DFT results

* Pb3Hg2Te5 (space group R-3m): AM05 (remark: doubtful: it includes the strain energy of another functional's geometry) E$_{form}$ -0.22 eV per atom
* Mg$_{6}$TiO$_{8}$ (space group Fm-3m, no. 225): PBEsol computed minimum direct energy gap 3.682 eV
* InB3N4 (space group Amm2): HSE06 cell length a 2.640 angstrom, cell length b 7.074 angstrom, unit cell dimension c 8.317 angstrom, crystal density 4.346 g/cm3, mean nearest-neighbour (NN) spacing 1.526 angstrom, shortest bond length from N to its first coordination sphere 1.321 angstrom
* MgIn$_{2}$Se$_{4}$ (space group P-42m, no. 111): r2SCAN+D3(BJ) ΔE relative to R-3m 8.68 meV per atom
* SnO$_{2}$ (space group Fd-3m, no. 227): HSE12s computed E$_{g}$ 4.02 eV [observed: SnO2 (phase not stated): band gap 3.6 eV (bulk, approximate)]
* Mg$_{2}$Mn$_{2}$S$_{3}$Te (space group Cm, no. 8), moments aligned ↑↑↓: MS1 maximum site-projected spin moment 4.401 μB, ΔE vs. the calculation with initially parallel spins -107.9 meV per Mn atom
* LaCr4Se8 (space group R-3m), no spin: LAK (remark: doubtful: it includes the strain energy of another functional's geometry) E − E(FM start) 2247 meV per Cr atom
* CdF$_{2}$, two-dimensional (2D) nanosheet: PBEsol electron affinity χ 4.87 eV
* Hf$_{3}$Ti$_{3}$S$_{2}$Se$_{10}$ (space group Cm, no. 8), lattice fixed to that of Hf$_{3}$Zr$_{3}$S$_{2}$Se$_{10}$: HSE06+D3(BJ) computed minimum direct energy gap 0.883 eV
* Ti2VRuN4 (space group P-6m2): LDA electronic density of states near the Fermi level (within about 0.2 eV) 0.350 states/eV per atom
* RuGe (space group P6/mmm), on the lattice of FeGe: PBEsol+DMFT largest paramagnetic-state d-shell local moment at long times 0.271 μB, largest instantaneous d-electron local moment 1.478 μB, quasiparticle mass enhancement factor m*/m$_{b}$ 1.292
* Zr$_{2}$MoGe$_{2}$Si$_{4}$ (space group C222, no. 21): PET-OMat-S (machine-learned potential) (remark: without LO-TO splitting) top zone-centre optical mode 338 cm-1
* Sc$_{2}$Sb$_{4}$O$_{8}$BrCl (space group I4/mmm, no. 139): PBEsol bulk modulus K 89 GPa
* Ti$_{4}$CuNi (space group P4/mmm, no. 123), 4 GPa: r2SCAN relative volume change -2.651 %
* HgSbAs (space group P3m1): r2SCAN Debye temperature from elastic wave velocities 124.5 K
* C15 TiCr$_{2}$: PBEsol crystal density 6.489 g/cm3, mean nearest-neighbour (NN) spacing 2.533 angstrom, cell length a 6.774 angstrom, mean distance d$_{avg}$ of the 6 nearest atoms from the Cr site 2.395 angstrom [observed: a = 6.939 Å (polycrystal, Powder X-ray diffraction with Si standard)]
* Ca$_{2}$SnO$_{4}$ (space group Pbam, no. 55), -1.5% (010) biaxial strain: r2SCAN average electron effective mass 0.39 mₑ
* Cu$_{9}$Hg$_{2}$Ge (space group P4/mmm, no. 123): PBEsol cell volume per atom 13.1 Å³/atom
* W$_{3}$Si$_{2}$ (space group P4/mbm, no. 127): PET-OMat-S (machine-learned potential) bulk modulus K 233 GPa
* orthorhombic TiNiSi: WC electronic density of states near the Fermi level (within about 0.4 eV) 0.540 states/eV per atom
* NiAlSn (space group I4mm, no. 107): HSE06 electronic density of states near the Fermi level (within about 0.2 eV) 0.413 states/eV per atom, mean Fermi speed 9.552 10⁵ m/s
* Sc$_{3}$CoCu$_{2}$ (space group P4/mmm, no. 123): PBEsol total magnetic moment per atom 0.07 μB per atom
* CsTmO$_{2}$ (space group R-3m, no. 166): PBEsol crystal density 7.907 g/cm3, mean nearest-neighbour (NN) spacing 2.469 angstrom, cell length a 3.473 angstrom, unit cell dimension c 20.13 angstrom, mean distance d$_{avg}$ of the 6 nearest atoms from the Cs site 3.021 angstrom
* CrMn$_{2}$Co (space group Fm-3m, no. 225): PET-OMat-S (machine-learned potential) E$_{form}$ -0.05 eV per atom